orthorhombic CsAuTe (001) surface in #51, thickness t = 14.5 Å / r²SCAN / calculated band-gap energy 1.50 eV
tetragonal Hf5VRu4 (110) surface in #123, thickness t = 9.1 Å / HISS / calculated band-gap energy 0.00 eV
hexagonal ZrCo6Si6 in #191 / r²SCAN (remark: doubtful: it includes the strain energy of another functional's geometry) / formation enthalpy -0.47 eV/atom
monoclinic Ba2Sr2ZnHgBi4 in #8 / r²SCAN / Zn–neighbour distance averaged over the 6 closest atoms 3.085 Å / Hg–neighbour distance averaged over the 6 closest atoms 3.173 Å
rhombohedral LuH2Br in #166, sheet, thickness of 2 layers / HSE06+D3 / ionisation energy 5.21 eV
VPtSe4, sheet / r²SCAN (remark: doubtful) / ionisation energy 5.43 eV
monoclinic Sc3Ti2TaN6 in #12, Sc_Ti^{0} defect, 36 atoms per supercell / r²SCAN / mean density of states in a window of roughly ±0.4 eV centred on EF 0.298 states/eV per atom
trigonal Sc4Co6InGa in #164 / SOGGA / alloy formation enthalpy from the P63/mmc parent compounds Sc2Co3Ga and Sc2Co3In 7.550 meV/atom
orthorhombic MnFe4B2P in #69, Re_Mn defect, site fraction 1/4 / PBEsol / energy of substitution 1.60 eV
tetragonal Ta2CuAl5 in #123, Cu_Ta^{0} defect (next to 8 Al and 4 Cu), 32 atoms per supercell / r²SCAN / mean radial displacement of the defect's first coordination shell (positive outward) -0.009 Å / maximum host-atom displacement 0.087 Å
wolframite-type GaTaO4 / DD-RSH-CAM / calculated largest eigenvalue gap in the neighborhood of the Fermi level 6.402 eV / calculated E_gap (HOMO-LUMO) 6.402 eV; vs experimental value: band gap = 4.61 eV (powder, diffuse reflectance)
rhombohedral RbNbI6 in #148 / PBEsol (remark: doubtful) / directionally averaged hole effective mass (harmonic mean) 0.473 mₑ
Co3NiSi4 in P4/mmm, Fe substituting for Co (site 3 of 3), 16.7% Fe / WC / mean density of states in a window of roughly ±0.4 eV centred on EF 0.629 states/eV per atom / spin polarization near the Fermi level -20.67 % / cell spin magnetic moment 2.719 Bohr magnetons / highest spin magnetic moment among all atomic sites 0.978 Bohr magnetons
orthorhombic Zr6N2O in #58 / MACE-MPA-0 (machine-learned potential) / Voigt–Reuss–Hill shear modulus 78.37 GPa / E_VRH 202.8 GPa / Poisson's ratio (Voigt–Reuss–Hill average) 0.294 / longitudinal sound velocity vl (polycrystalline) 6.304 km s⁻¹ / transverse sound velocity vt of the polycrystalline aggregate 3.404 km s⁻¹ / θD from the mean sound velocity 447.7 K
rhombohedral MgAlGaHfO6 in #146 / r²SCAN-L / calculated band-gap energy 4.92 eV
orthorhombic HfAs (001) surface in #63, thickness t = 10.9 Å / HISS / calculated band-gap energy 0.00 eV
monoclinic Ti3V2C5 in #12 / PET-OMAD-S (machine-learned potential) (remark: without LO-TO splitting) / maximum zone-center phonon frequency (no LO-TO splitting) 679 cm⁻¹
HgGeS, (11-20) film, about 9 Å thick, with Sn for the outermost Ge / PBEsol / nearest-neighbor distance averaged over all atoms 2.526 Å / thickness t measured between outermost atomic centres 7.718 Å / dNN between a substituted site and the rest of the film 2.513 Å
tetragonal Mg4Sc3Ag (110) surface in #123, thickness t = 7.4 Å / LDA / work function Φ 3.25 eV
alpha-cristobalite GeO2 (100) surface, thickness t = 12.5 Å / PBEsol / EA 5.03 eV
orthorhombic LaFe2AsN in #63 / PBEsol / atomic volume 13.9 A^3/atom
tetragonal MnSe in #119, Al_Mn defect, site fraction 1/16 / PET-OMat-S (machine-learned potential) (remark: doubtful) / energy of substitution -0.84 eV
tetragonal AuAg8 (110) surface in #139, thickness t = 12.2 Å / r²SCAN / mean density of states in a window of roughly ±0.2 eV centred on EF 0.285 states/eV per atom
Pb3O4 in Pbam, Fe substituting for Pb (site 2 of 2), 1 in 12 / r²SCAN+rVV10 (remark: doubtful: it relaxed to a cell whose proportions differ from the given one's by over 8%) / energy of substitution 0.67 eV